Calculated properties

Calculations on InSb3S2Te4 (space group #6) (+2% biaxial strain in the (001) plane) with r2SCAN+D3(BJ) yield an energy difference ΔE with respect to the unstrained lattice of 4.843 meV per atom and a mean in-plane stress σ∥ (positive = tensile) of 1.272 GPa.
Calculations on Sr2PtAuGa12 (space group #139) (on the lattice of Sr2PtAuAl12) with PET-OMAD-S (machine-learned potential) yield an elastic stiffness constant C44 of 24.62 GPa, a Poisson's ratio (Voigt–Reuss–Hill average) of 0.341, a polycrystalline longitudinal elastic wave velocity vl of 3.361 km s⁻¹, a transverse sound velocity vt of the polycrystalline aggregate of 1.649 km s⁻¹ and a Debye temperature from elastic wave velocities of 203.2 K.
With PET-OMat-S (machine-learned potential), we obtain for Ti4HfSiN2 (space group P-6m2) a G_VRH of 60.73 GPa, a VRH-averaged elastic modulus E of 160.6 GPa, an elastic stiffness constant C11 of 241.3 GPa, an elastic stiffness constant C12 of 121.2 GPa, an elastic stiffness constant C13 of 88.94 GPa and an elastic stiffness constant C33 of 274.2 GPa.
Calculations on SrPdCuGe2 (space group I-4m2) with MACE-MPA-0 (machine-learned potential) yield a G_VRH of 29.03 GPa, a VRH-averaged elastic modulus E of 76.23 GPa, an elastic stiffness constant C11 of 117.5 GPa, an elastic stiffness constant C12 of 25.02 GPa, an elastic stiffness constant C13 of 57.01 GPa and an elastic stiffness constant C33 of 99.76 GPa.
Measurements on C20H20S2 (P-1) at ambient pressure find a volume of 10.03 Å³/atom (300 K, diffraction). With rVV10, we obtain for C20H20S2 (space group P-1) (at 2 GPa) an atomic volume of 8.3 Å³/atom.
With DFT-PBEsol, we obtain for CrSi2-type WAl2 (at 2 GPa) a density of states N(E) averaged over approximately EF ± 0.2 eV of 0.729 states/eV per atom.
With DFT-HSE06, we obtain for LiNbTe2 (space group #194) a formation energy of -0.81 eV/atom.
With HSE06+D3(BJ), we obtain for C6H2B2Cl2O4 (space group #2) (at 1 GPa) a lowest optical phonon frequency at Γ (imaginary shown as negative) of 62.26 cm-1.
Calculations on Sc2Pt8P (space group #123) with SevenNet-l3i5 (machine-learned potential) yield a lowest optical phonon frequency at Γ (imaginary shown as negative) of 51.26 cm-1.
With mBEEF, we obtain for MnGa6 (space group #63) (remark: doubtful: it includes the strain energy of another functional's geometry) a formation energy of 0.02 eV/atom.
Calculations on Ru4Rh2NiAl7 (space group #12) (at 3 GPa) with DFT-r2SCAN yield a density of states N(E) averaged over approximately EF ± 0.4 eV of 0.280 states/eV per atom.
Calculations on AlGa3PAs2Sb (space group #1) with LAK (remark: doubtful: it includes the strain energy of another functional's geometry) yield a formation energy of -0.43 eV/atom.
Calculations on Sr2SiGeH12 (space group #166) (+2.4% biaxial strain in the (0001) plane, other dimensions held) with SOGGA yield an energy difference ΔE with respect to the unstrained lattice of 2.945 meV per atom and a mean in-plane stress σ∥ (positive = tensile) of 2.175 GPa.
With DFT-r2SCAN, we obtain for Eu2MgZnAl6 (space group #21) (+3% biaxial strain in the (100) plane) an atomic volume of 22.4 Å³/atom.
Calculations on In4AlN3As2 (space group #8) (+1% uniaxial strain along [010]) with DFT-HSE06 yield a computed band gap of 0.00 eV.
With WC, we obtain for Ge4SiC5 (space group #8) a density of states N(E) averaged over approximately EF ± 0.2 eV of 0.119 states/eV per atom.
With DFT-r2SCAN, we obtain for MgV2ZrO6 (space group R3) (no spin) an atomic volume of 10.4 Å³/atom.
With DFT-r2SCAN, we obtain for LiFeS2 (space group #141) a density of states N(E) averaged over approximately EF ± 0.2 eV of 0.410 states/eV per atom, an electron spin polarization in an energy window around EF of -25.68 % and a maximum spin magnetic moment on a single atom of 3.008 Bohr magnetons.
With DFT-HSE06, we obtain for BAl3P3As (space group #156) a computed minimum vertical band gap of 1.326 eV, a G_VRH of 53.33 GPa, a VRH-averaged elastic modulus E of 134.6 GPa, an elastic stiffness constant C11 of 160.9 GPa, an elastic stiffness constant C12 of 56.10 GPa and an elastic stiffness constant C13 of 47.24 GPa.
With DFT-HSE06, we obtain for MnTiSb2 (space group #164) (on the lattice of MnHfSb2) an elastic stiffness constant C13 of 28.12 GPa, an elastic stiffness constant C33 of 82.01 GPa, an elastic stiffness constant C44 of 43.29 GPa, a maximum spin magnetic moment on a single atom of 4.496 Bohr magnetons, a Poisson's ratio (Voigt–Reuss–Hill average) of 0.209 and a polycrystalline longitudinal elastic wave velocity vl of 3.952 km s⁻¹.
Calculations on L12 Mn3Ge (space group Pm-3m) with PET-OMat-S (machine-learned potential) yield a G_VRH of 69.45 GPa, a VRH-averaged elastic modulus E of 182.7 GPa, an elastic stiffness constant C11 of 205.2 GPa, an elastic stiffness constant C12 of 144.2 GPa, an elastic stiffness constant C44 of 119.3 GPa and a Poisson's ratio (Voigt–Reuss–Hill average) of 0.315.
With PBEsol+DMFT, we obtain for tetragonal TiIr (-2.4% uniaxial strain along [001]) a maximum long-time d-shell magnetic moment in the paramagnetic phase of 0.143 Bohr magnetons, a largest equal-time local magnetic moment of any d shell of 1.571 Bohr magnetons and a mass enhancement m*/m of 1.128.
Calculations on TaNbC2 (space group #10) (P4/mmm order) with DFT-r2SCAN yield an atomic volume of 11.2 Å³/atom.
With HSE06+D3(BJ), we obtain for C34H26 (space group #2) (at 1.5 GPa) a computed band gap of 2.17 eV.